First-principles data

RPA, on RPBE's structures predicts that a (011)-oriented C<sub>2</sub>Nb<sub>2</sub>Zr surface (#71) has an adsorption energy of CO in the RPA of -2.04 eV.

r2SCAN+rVV10 gives a neutral copper-site vacancy (V<sub>Cu</sub>) in AlCuHg<sub>2</sub>Te<sub>4</sub> (#31) a change of the net moment by a vacancy of 0.00 μB.

r²SCAN gives GaZn<sub>3</sub> (#221) an elongation of the equilibrium shape of 1, a flatness of the equilibrium shape of 1, a mean surface energy of the equilibrium shape of 0.587 J/m², a formation energy of a 5 nm particle of 0.134 eV per atom and a sphericity of the equilibrium shape of 0.96.

r²SCAN gives Ce<sub>2</sub>Cu<sub>5</sub>Ni<sub>5</sub> (#47) a density of 8.69 g/cm³, an energy above competing phases of 25 meV/atom, a cohesive energy of 4.43 eV/atom and a states at Fermi level of 0.96 per eV per atom.

r²SCAN predicts that γ-MoNi<sub>3</sub> has a density of 9.80 g/cm³, an energy above competing phases of -16 meV/atom, a cohesive energy of 4.93 eV/atom and a states at Fermi level of 0.76 per eV per atom.

r²SCAN gives a (105)-oriented Co<sub>3</sub>Fe<sub>2</sub> surface (#139) a work function of 4.88 eV.

r²SCAN gives Ca<sub>5</sub>MnO<sub>6</sub> (#12) a largest atomic moment of 4.30 μB, a magnetisation of 0.00 T and a lead of parallel spins over the best other order of -5 meV per magnetic atom.

r²SCAN gives a (101)-oriented BaCu<sub>2</sub>O<sub>2</sub> surface (#141) a surface energy of 0.84 J/m².

r²SCAN predicts that a (201)-oriented GaGeMo<sub>6</sub> surface (#200) has a surface energy of 2.78 J/m².

r2SCAN+rVV10 predicts that YScSe2 (R3m) has a net moment of 0.00 μB per atom.

r2SCAN+U predicts that ZnMnTi2O6 (R3) has a calculated band gap of 2.51 eV.

r²SCAN predicts that the (0001) surface of NdPdAs (P63/mmc) has a surface energy of 1.36 J/m².

the study of a defect (r2SCAN+rVV10, along one configuration coordinate) predicts that silicon replacing tellurium (Si<sub>Te</sub>) in ordered MgTe<sub>0.25</sub>Se<sub>0.5</sub>S<sub>0.25</sub> (#115) has a width of the defect's emission band at half its height, at 300 K of 0.63 eV and a defect's Huang-Rhys factor of 68.9.

evGW0 predicts that ordered Ga<sub>0.25</sub>Al<sub>0.75</sub>N (#6) has a calculated band gap of 5.72 eV. When Ga0.25Al0.75N (alloy, wurtzite, P63mc) is measured, the band gap is 5.25 eV (film, 300 K, deep-UV photoluminescence).

r2SCAN+rVV10 predicts that KAs (P212121) has a net moment of 0.00 μB per atom.

r²SCAN gives MnMo<sub>17</sub>N<sub>36</sub> (#8) a density of 7.18 g/cm³, an energy above competing phases of 82 meV/atom and a cohesive energy of 5.38 eV/atom.

r2SCAN+rVV10 gives Au<sub>3</sub>Pb<sub>2</sub> (#43) a calculated band gap of 0.00 eV.

r²SCAN gives Co<sub>3</sub>Mg<sub>2</sub>Si (#166) a shear modulus of 77 GPa and a Young's modulus of 193 GPa.

RPBE gives a (01-1)-oriented B<sub>2</sub>Pd<sub>13</sub> surface (#2) a surface energy of 1.21 J/m².

r²SCAN gives a (10-11)-oriented In<sub>2</sub>Sn<sub>2</sub>Sr surface (#164) an adsorption energy of whole CO2 in r2SCAN of -0.61 eV.

r2SCAN+rVV10 gives Co<sub>2</sub>PtTe<sub>6</sub> (#162) a shear modulus of 26 GPa and a Young's modulus of 67 GPa.

r2SCAN+rVV10 gives In<sub>2</sub>LiPSe<sub>2</sub> (#119) a bulk modulus of 45 GPa.

r2SCAN+rVV10 gives the (100) surface of Tl2Ti4O9 (C2/m) a surface energy of 0.28 J/m².

r²SCAN gives barium hexafluorotitanate (#166) a density of 4.34 g/cm³, an energy above competing phases of -96 meV/atom and a cohesive energy of 5.47 eV/atom.

HSE06 predicts that Ba<sub>3</sub>O<sub>7</sub>Ti<sub>2</sub> (#139) has a calculated least direct gap of 3.45 eV, a density of 6.07 g/cm³ and an energy above competing phases of 20 meV/atom.

r²SCAN gives ordered Ba<sub>0.5</sub>Sr<sub>0.5</sub>TaO<sub>3</sub> (#225) a net moment of 0.00 μB per atom.

r²SCAN predicts that the (103) surface of LaAu2Al2 (P4/nmm) has a surface energy of 1.19 J/m².

HSE06 predicts that O<sub>5</sub>Pd<sub>2</sub>Sr<sub>3</sub> (#71) has a calculated least direct gap of 1.56 eV.

r2SCAN+rVV10 gives CuLiSe<sub>2</sub> (#14) a density of 5.06 g/cm³, an energy above competing phases of 82 meV/atom and a cohesive energy of 3.34 eV/atom.

r²SCAN predicts that dilute-limit Sn incorporation in FeTi (#221) has a heat of solution of Sn on Ti's site of 0.57 eV, a heat of solution of Sn on Ti's site at saturation of 1.19 eV, a change of volume by one atom of Sn on Ti's site of 3.9 Å³ and a binding energy of Sn on Ti's site with a vacancy of 0.31 eV.

DD-r2SCANH with spin-orbit coupling gives Hf<sub>7</sub>O<sub>15</sub>Sr (#2) a calculated band gap of 6.74 eV.

r2SCAN+rVV10 gives BaGePt (#198) a net moment of 0.00 μB per atom.